Simulation summary

Crystal	Space group	Case	Method	Result	experiment
MgTe	R-3m, No. 166	[11-20] axis strained uniaxially by -1%	PET-OMat-S+D3(BJ) (machine-learned potential)	V/N 31.6 Å3/atom	unstrained MgTe (P63mc): volume = 33.00 Å³/atom (diffraction)
ScInN2	R-3m	-0.75% biaxial strain in the (0001) plane	DFT (PBEsol)	strain perpendicular to the (0001) plane 0.402 %	-
Al2PtMo	P4/mmm, No. 123	cell parameters taken from MoCuAl2	DFT (r2SCAN)	calculated band gap 0.00 eV	-
Na2TiTeO6	R3	-2.4% biaxial strain in the (0001) plane	M05	calculated smallest direct gap 5.723 eV	-